Crystal, Symmetry, Method, Remark, Result, observed
trigonal Ca3H2F4, "P-3m1, No. 164", HSE06, -, "calculated smallest direct band-gap energy E_g,dir 6.48 eV", -
"Si: the Si(001) surface with 1 B, 1 P, 1 Si and 1 H added, structure a516a5", -, our DFT code (PBEsol), -, energy change from the start -0.20 eV, -
"GaSb (dopant: Be, doping density: 10^20.58/cm³, growth: 700 °C at anion share 0.6)", -, VASP (PBEsol with hybrid band edges), -, log₁₀(p/cm⁻³) 20.56; acceptor level measured from the valence-band edge 0.0101 eV, -
YGaS2, R-3m, r²SCAN, -, mean atomic volume 24 Å3/atom, -
tetragonal LaAl2Ge2 (lanthanum aluminum germanide), "I4/mmm, No. 139", PBE, -, ΔE_f -0.4 eV/atom, -
"(Be, N)-codoped BP (10^19 and 10^15.37 cm⁻³, respectively) grown at 1100 °C with anion share 0.5 under a hydrogen partial pressure of 10^−1 bar and post-annealed at 600 °C", -, VASP (PBEsol with hybrid band edges), "in holes, at the solubility limit", log10 doping limit (cm⁻³) 17.28, -
monoclinic BiRhTe (bismuth rhodium telluride), "P2_1/c, No. 14", r²SCAN+rVV10, -, mean atomic volume 24 Å3/atom, -
trigonal NaSr8N4I5, "P-3m1, No. 164", r²SCAN+rVV10, -, mean atomic volume 27 Å3/atom, -
"doped Al3InP4 layer (d = 0.7 µm, N = 1·10¹⁵ cm⁻³)", -, "band-to-band tunnelling in the simulated diode, from HSE06-matched PBE bands", an upper limit, log10 tunneling leakage at breakdown -20 A/cm², -
NiCuSb2, P-3m1, r²SCAN, -, mean atomic volume 18 Å3/atom, volume 18.26 Å³/atom (diffraction)
Ag(100)|NiO|NiO|NiO, -, our DFT code (r²SCAN), -, electronic work function φ 3.81 eV; energy of ordering (ΔE_order) 132 meV; film stress–thickness product 5.28 N/m; work of separation 0.981 J/m², -
Rb4SiO4, I-4, r²SCAN, -, net spin moment 0.0 μ_B/atom, -
tetragonal ThAsSe, "P4/nmm, No. 129", r²SCAN+rVV10, -, net spin moment 0.0 μ_B/atom, -
MnBrCl, P2/m, r²SCAN+rVV10, -, ΔE_f -1.4 eV/atom, -
trigonal ZnCl2 (zinc chloride), "P-3m1, No. 164", HSE06, -, calculated band gap 5.8 eV, -
tetragonal ScFe4Al8 intermetallic, "I4/mmm, No. 139", r²SCAN, -, density 4.37 g cm⁻³; energy above the convex hull of competing phases -32 meV atom⁻¹; crystal binding energy relative to isolated atoms 4.33 eV/atom; DOS at E_F 0.45 per eV per atom, -
rhombohedral TaAsS2, "R-3m, No. 166", r²SCAN+rVV10, -, density 6.39 g cm⁻³; energy above the convex hull of competing phases 22 meV atom⁻¹; crystal binding energy relative to isolated atoms 5.27 eV/atom; DOS at E_F 0.53 per eV per atom, -
monoclinic HgTi(AsO4)2, "C2/m, No. 12", r²SCAN+rVV10, -, highest hole effective mass in any crystal direction 3.86 mₑ; separation ΔE between the top valence band and the next lower band at the hole band edge 0.82 eV; closest approach in energy of the next band to the lowest conduction band in the vicinity of the CBM 0.39 eV; smallest separation ΔE_min to the next band for near-edge hole states 0.25 eV, -
"MgO: MgO with 1 C and 2 H added, and 1 Mg removed, in charge state +2, structure b68243", -, r²SCAN, -, energy change from the start -1.12 eV, -
monoclinic Mg2AlO2(BO3), "P2/m, No. 10", r²SCAN, -, mean atomic volume 9 Å3/atom, -
orthorhombic Y2HfS5 (yttrium hafnium sulfide), "Pnma, No. 62", r²SCAN, -, mean atomic volume 20 Å3/atom, volume 19.96 Å³/atom (diffraction)
orthorhombic La2Os intermetallic, "Pnnm, No. 58", PBE, -, net spin moment 0.0 μ_B/atom, -
monoclinic K2YInO4 (potassium yttrium indium oxide), "P2/m, No. 10", r²SCAN, -, density 4.71 g cm⁻³; energy above the convex hull of competing phases 29 meV atom⁻¹; crystal binding energy relative to isolated atoms 4.83 eV/atom, -
"HF with added CF₃CO₂H (1500 Pa, 160 °C)", -, "PySCF (B3LYP, small basis)", "the pressure is the additive's, beside 1,000 Pa of HF", additive-assisted fraction of nitride ER 0.97; co-reactant-assisted TS energy on oxide 0.11 eV; log₁₀ of the etch rate R_nitride in nm·min⁻¹ -1.20; log10 of the selectivity ratio in favor of nitride 4.69, -